{"formula": "OZn", "case": "(110)-oriented film, about 9 Å thick, with Mg for the outermost Zn", "xc": "HSEsol", "calculated lowest direct bandgap [eV]": 2.328}
{"formula": "AlAs5Ga4", "sg": "No. 8", "case": "(0 1 0) slab, 8.2 Å film", "xc": "DFT-PBE", "calculated lowest direct bandgap [eV]": 1.278, "measured": "Al0.2Ga0.8As (alloy, F-43m): band gap 1.7 eV (film, host layers of quantum well solar cell)"}
{"formula": "CdGeI4", "sg": "No. 6", "case": "ultrathin sheet, 1 layer", "xc": "PBE+D3(BJ)", "calculated lowest direct bandgap [eV]": 2.438}
{"formula": "3R-MoSSe", "sg": "R3m", "case": "sheet, 4 layers", "xc": "DFT-HSE06", "remark": "doubtful: the step to a band edge, which was taken from another method's bands, may not hold here", "calculated lowest direct bandgap [eV]": 0.504}
{"formula": "Na2S", "sg": "Pnma", "case": "(010) surface, 8.6 Å film", "xc": "DFT-HSE06", "calculated lowest direct bandgap [eV]": 2.765}
{"formula": "C2GeSi3", "sg": "No. 20", "xc": "HSE03", "calculated lowest direct bandgap [eV]": 0.789}
{"formula": "GaBN2", "sg": "P3m1", "xc": "HSE06@PBE", "calculated lowest direct bandgap [eV]": 4.812}
{"formula": "BaHSiTl", "sg": "No. 156", "case": "(11-20) slab, 11.3 Å film", "xc": "HSE06@PBE", "calculated lowest direct bandgap [eV]": 1.050}
{"formula": "AgCl", "sg": "P63mc", "xc": "DFT-PBE", "calculated lowest direct bandgap [eV]": 1.202, "measured": "AgCl (Fm-3m): smallest direct gap 5.15 eV"}
{"formula": "NaCl-type CdS", "xc": "DFT-PBE", "calculated lowest direct bandgap [eV]": 1.976, "measured": "CdS (P63mc): band gap 2.4 eV (bulk)"}
{"formula": "half-Heusler PtSbY", "case": "(1 1 0) slab, 9.2 Å film", "xc": "DFT-HSE06", "calculated lowest direct bandgap [eV]": 0.224, "measured": "bulk PtSbY (F-43m): band gap 0.16 eV (high-temperature resistivity)"}
{"formula": "CdMgTe2", "sg": "No. 156", "case": "(11-20) slab, 9.1 Å film", "xc": "DFT (LDA)", "calculated lowest direct bandgap [eV]": 2.042}